First-principles data

Calculations on Ge4Si3C (Pm, #6) (-2.4% (100) biaxial strain) with r²SCAN yield a lattice constant a of 6.533 Å, a b-axis lattice constant of 3.642 Å, a unit-cell edge length c of 6.368 Å, a crystal density of 4.472 g/cm³, an average nearest-neighbor distance ⟨dNN⟩ of 2.172 Å and a shortest Si nearest-neighbour distance of 1.991 Å.
Calculations on Ca2MnI6 (P-31m, #162) with r2SCAN+rVV10 yield a lattice constant a of 7.544 Å, a unit-cell edge length c of 6.956 Å, a crystal density of 4.342 g/cm³ and an average nearest-neighbor distance ⟨dNN⟩ of 2.976 Å.
With r2SCAN+D3(BJ), we obtain for Zr2GeAsTe2 (P-4m2) a lattice constant a of 3.889 Å, a unit-cell edge length c of 8.639 Å, a crystal density of 7.436 g/cm³ and an average nearest-neighbor distance ⟨dNN⟩ of 2.860 Å.
Calculations on CaZrPbO5 (P-1, #2) (+1.2% [100] uniaxial strain) with r²SCAN yield a lattice constant a of 5.591 Å, a b-axis lattice constant of 6.327 Å, a unit-cell edge length c of 7.593 Å, a crystal density of 6.109 g/cm³, an average nearest-neighbor distance ⟨dNN⟩ of 2.115 Å and a shortest Pb nearest-neighbour distance of 2.078 Å.
Calculations on Zn2Ga (P-3m1, #164) with r²SCAN yield a lattice constant a of 2.908 Å, a unit-cell edge length c of 6.313 Å, a crystal density of 7.202 g/cm³ and an average nearest-neighbor distance ⟨dNN⟩ of 2.665 Å.
With r²SCAN, we obtain for CsRb2BiF6 (R3, #146) a lattice constant a of 6.947 Å, a unit-cell edge length c of 16.75 Å, a crystal density of 4.461 g/cm³, an average nearest-neighbor distance ⟨dNN⟩ of 2.431 Å, a shortest F nearest-neighbour distance of 2.204 Å and a maximum distance from F to its first-shell neighbors of 2.335 Å.
With HSE, we obtain for InGaBP3 (Cm, #8) a lattice constant a of 12.41 Å, a b-axis lattice constant of 3.675 Å, a unit-cell edge length c of 5.404 Å, a crystal density of 4.314 g/cm³, an average nearest-neighbor distance ⟨dNN⟩ of 2.147 Å and a mean nearest-neighbour (NN) distance of gallium for a coordination number of 4 of 2.353 Å.
With r²SCAN, we obtain for Ge2SiN4 (Imma) a lattice constant a of 5.679 Å, a b-axis lattice constant of 5.707 Å, a unit-cell edge length c of 8.055 Å, a crystal density of 5.837 g/cm³, an average nearest-neighbor distance ⟨dNN⟩ of 1.892 Å and a shortest Si nearest-neighbour distance of 1.889 Å.
With r²SCAN, we obtain for Si5C (P-6m2, #187) a lattice constant a of 3.576 Å, a unit-cell edge length c of 18.09 Å, a crystal density of 2.527 g/cm³, an average nearest-neighbor distance ⟨dNN⟩ of 2.130 Å, a shortest C nearest-neighbour distance of 1.926 Å and a maximum distance from C to its first-shell neighbors of 2.139 Å.
With r²SCAN, we obtain for BNbO4 (F-43m, #216) a lattice constant a of 7.597 Å, a crystal density of 2.541 g/cm³ and an average nearest-neighbor distance ⟨dNN⟩ of 1.521 Å. In experiments on BNbO4 (zircon type, I41/amd), the density is 5.27 g/cm³ (X-ray density).
With r²SCAN, we obtain for ordered Mg0.5Zn0.5O (I41/amd, #141) a lattice constant a of 4.228 Å, a unit-cell edge length c of 8.517 Å, a crystal density of 5.309 g/cm³ and an average nearest-neighbor distance ⟨dNN⟩ of 2.096 Å.
Calculations on 2H-TaSe2 (P63/mmc) (+1.6% uniaxial strain along [1-100]) with r2SCAN+D3(BJ) yield a lattice constant a of 3.485 Å, a unit-cell edge length c of 12.96 Å, a crystal density of 8.350 g/cm³, an average nearest-neighbor distance ⟨dNN⟩ of 2.591 Å, a shortest Se nearest-neighbour distance of 2.591 Å and a maximum distance from Se to its first-shell neighbors of 2.606 Å. In the lab, unstrained TaSe2 (2H, P63/mmc) shows a = 3.431 Å and a density of 8.669 g/cm³.
With HSE, we obtain for Fr2MoCuI6 (Fm-3m, #225) (under 1.5 GPa pressure) (remark: not the ground state) a lattice constant a of 11.35 Å, a crystal density of 6.213 g/cm³, an average nearest-neighbor distance ⟨dNN⟩ of 3.053 Å, a shortest Cu nearest-neighbour distance of 2.869 Å, a maximum distance from Cu to its first-shell neighbors of 2.869 Å and a relative volume change of -5.848 %.
Calculations on Sc3GaN4 (I4/mmm) (at 10 GPa) with r²SCAN yield a lattice constant a of 4.405 Å, a unit-cell edge length c of 8.725 Å, a crystal density of 5.112 g/cm³, an average nearest-neighbor distance ⟨dNN⟩ of 2.172 Å, a shortest N nearest-neighbour distance of 2.149 Å and a maximum distance from N to its first-shell neighbors of 2.214 Å.
With HSE, we obtain for KLaTi2O6 (Imm2, #44) a lattice constant a of 5.507 Å, a b-axis lattice constant of 7.764 Å, a unit-cell edge length c of 5.523 Å, a crystal density of 5.199 g/cm³ and an average nearest-neighbor distance ⟨dNN⟩ of 2.041 Å.
With r²SCAN, we obtain for monoclinic Ga2S3 (Cc) (-1.2% biaxial strain in the (001) plane) a lattice constant a of 11.12 Å, a b-axis lattice constant of 6.380 Å, a unit-cell edge length c of 7.061 Å, a crystal density of 3.634 g/cm³ and an εzz (z normal to the (001) plane) of 0.399 %. Experimentally, Ga2S3 (Cc) has a = 11.121, b = 6.409, c = 7.012 Å (powder, synchrotron X-ray diffraction, on the paper's own axes). Experimentally, unstrained Ga2S3 (monoclinic, wurtzite superstructure, Cc) has a density of 3.77 g/cm³.
With r2SCAN+D3(BJ), we obtain for trigonal Se (+2% [0001] uniaxial strain) a lattice constant a of 4.265 Å, a unit-cell edge length c of 5.121 Å, a crystal density of 4.876 g/cm³, an average nearest-neighbor distance ⟨dNN⟩ of 2.393 Å, a shortest Se nearest-neighbour distance of 2.393 Å and a maximum distance from Se to its first-shell neighbors of 2.393 Å. In experiments on unstrained Se (grey hexagonal, P3121), a = 4.366, c = 4.959 Å. In experiments on unstrained Se (hexagonal, P3121), the density is 4.8 g/cm³ (300 K).
With HSE06+D3, we obtain for SO2 (P1) (remark: doubtful: two programs disagree under rVV10) a lattice constant a of 4.067 Å and a b-axis lattice constant of 5.093 Å.
With r²SCAN, we obtain for Ru4Al3Ge (Pmmm, #47) a lattice constant a of 2.993 Å, a b-axis lattice constant of 4.214 Å, a unit-cell edge length c of 8.426 Å, a crystal density of 8.716 g/cm³ and an average nearest-neighbor distance ⟨dNN⟩ of 2.552 Å.
With r²SCAN, we obtain for InAlPSb (R3m) a lattice constant a of 4.228 Å, a unit-cell edge length c of 21.17 Å, a crystal density of 4.478 g/cm³, an average nearest-neighbor distance ⟨dNN⟩ of 2.564 Å, a shortest Al nearest-neighbour distance of 2.522 Å and a maximum distance from Al to its first-shell neighbors of 2.655 Å.
Calculations on MgZn2In2Se6 (P1, #1) (-2% (100) biaxial strain) with HSE yield a lattice constant a of 7.159 Å, a b-axis lattice constant of 6.981 Å, a unit-cell edge length c of 7.675 Å, a crystal density of 4.952 g/cm³, an average nearest-neighbor distance ⟨dNN⟩ of 2.489 Å and a shortest Zn nearest-neighbour distance of 2.385 Å.
With r²SCAN, we obtain for ordered Cd0.2Zn0.8S0.8Se0.2 (R3m, #160) a lattice constant a of 3.891 Å, a unit-cell edge length c of 48.54 Å, a crystal density of 4.549 g/cm³ and an average nearest-neighbor distance ⟨dNN⟩ of 2.370 Å.
Calculations on ZrS2 (P63mc, #186) (-3% (0001) biaxial strain) with HSE06+D3 yield a lattice constant a of 3.553 Å, a unit-cell edge length c of 12.28 Å, a crystal density of 3.845 g/cm³, an average nearest-neighbor distance ⟨dNN⟩ of 2.533 Å, a shortest S nearest-neighbour distance of 2.533 Å and a maximum distance from S to its first-shell neighbors of 2.533 Å. Experiment gives unstrained ZrS2 (P-3m1) a density of 3.82 g/cm³ (pycnometry).
With r²SCAN, we obtain for wurtzite CdTe (P63mc, #186) a lattice constant a of 4.632 Å, a unit-cell edge length c of 7.597 Å, a crystal density of 5.647 g/cm³, an average nearest-neighbor distance ⟨dNN⟩ of 2.839 Å, a shortest Te nearest-neighbour distance of 2.839 Å and a maximum distance from Te to its first-shell neighbors of 2.844 Å. Measurements on it find a = 4.57, c = 7.47 Å (hexagonal) and a density of 5.9 g/cm³ (wurtzite, 300 K).
With r²SCAN, we obtain for Co3NiSi4 (R3, #146) a lattice constant a of 6.211 Å, a unit-cell edge length c of 7.642 Å, a crystal density of 6.787 g/cm³ and an average nearest-neighbor distance ⟨dNN⟩ of 2.302 Å.
With r²SCAN, we obtain for Ba2LaNbO6 (R-3, #148) a lattice constant a of 6.159 Å, a unit-cell edge length c of 14.79 Å, a crystal density of 6.177 g/cm³ and an average nearest-neighbor distance ⟨dNN⟩ of 2.184 Å.
Calculations on MgCu2SiSe4 (Pmn21, #31) with r²SCAN yield a lattice constant a of 7.955 Å, a b-axis lattice constant of 6.782 Å, a unit-cell edge length c of 6.514 Å, a crystal density of 4.681 g/cm³, an average nearest-neighbor distance ⟨dNN⟩ of 2.357 Å and a shortest Mg nearest-neighbour distance of 2.558 Å. Measurements on it find a = 7.953, b = 6.797, c = 6.507 Å (single crystal, 293 K, single-crystal X-ray diffraction, on the paper's own axes) and a density of 4.676 g/cm³ (orthorhombic, single crystal, calculated from X-ray cell).
With r²SCAN, we obtain for HgIn4As4S (R3m) a lattice constant a of 4.305 Å, a unit-cell edge length c of 52.51 Å, a crystal density of 5.862 g/cm³ and an average nearest-neighbor distance ⟨dNN⟩ of 2.594 Å.
Calculations on wurtzite InP (P63mc, #186) (-2.4% (11-20) biaxial strain) with r²SCAN yield a lattice constant a of 4.114 Å, a unit-cell edge length c of 6.679 Å, a crystal density of 4.843 g/cm³, an average nearest-neighbor distance ⟨dNN⟩ of 2.524 Å, a shortest P nearest-neighbour distance of 2.524 Å and a maximum distance from P to its first-shell neighbors of 2.541 Å. Experiment gives InP (P63mc) a = 4.142, c = 6.801 Å (nanostructure, X-ray diffraction). Experiment gives unstrained InP (cubic, F-43m) a density of 4.81 g/cm³ (300 K).
Calculations on RbK4AuSb2 (R-3m, #166) with r²SCAN yield a lattice constant a of 5.970 Å, a unit-cell edge length c of 29.08 Å, a crystal density of 3.787 g/cm³ and an average nearest-neighbor distance ⟨dNN⟩ of 3.237 Å.
With r²SCAN, we obtain for Na2HgBr4 (Cmmm) a lattice constant a of 8.427 Å, a b-axis lattice constant of 11.86 Å, a unit-cell edge length c of 4.143 Å, a crystal density of 4.540 g/cm³, an average nearest-neighbor distance ⟨dNN⟩ of 2.876 Å and a mean nearest-neighbour (NN) distance of bromine for a coordination number of 4 of 2.920 Å.
Calculations on wurtzite MgSe (P63mc, #186) with r²SCAN yield a lattice constant a of 4.222 Å, a unit-cell edge length c of 6.813 Å, a crystal density of 3.261 g/cm³, an average nearest-neighbor distance ⟨dNN⟩ of 2.574 Å, a shortest Mg nearest-neighbour distance of 2.574 Å and a maximum distance from Mg to its first-shell neighbors of 2.581 Å. As measured, MgSe (P63mc) has a = 4.145, c = 6.723 Å (hexagonal). As measured, MgSe (cubic) has a density of 4.2 g/cm³.